DFT results

r²SCAN gives Mg₂TiRh₄In [P4/mmm] a ΔE_f of -0.7 eV atom⁻¹.
revTPSS gives Hf₂TaNbGe₂ [P-4m2] an average volume per atom of 18 Å³ per atom.
TM predicts that Ca₄S₃Se [P4/mmm] (at 0.5 GPa) has an average volume per atom of 23 Å³ per atom.
DFT-LDA predicts that Rb₃AuI₄ [Cmmm] (remark: doubtful: it includes the strain energy of another functional's geometry) has a ΔE_f of -1.3 eV atom⁻¹.
GGA-PBEsol predicts that Ca₂AuSi [Fm-3m] has a lowest zone-center optical phonon frequency (negative if imaginary) of 72.01 cm^-1.
HSE gives VNi₃ [Fmmm] an average volume per atom of 11 Å³ per atom. Measurements on VNi3 (I4/mmm) find a volume of 11.31 Å³/atom (diffraction).
r²SCAN gives HfMnPt2 [I4/mmm] a ρ of 15.97 g cm⁻³, an average nearest-neighbor distance of 2.818 Å, an a-axis lattice constant of 4.090 Å, a unit cell dimension c of 7.753 Å and an average Hf-site bond length (12 nearest neighbors) of 2.842 Å.
r²SCAN predicts that SnGe₅C₂ [Cmm2] (at 8 GPa) (remark: doubtful: the cell's symmetry or starting geometry may have kept it from a lower structure) has an average volume per atom of 17 Å³ per atom.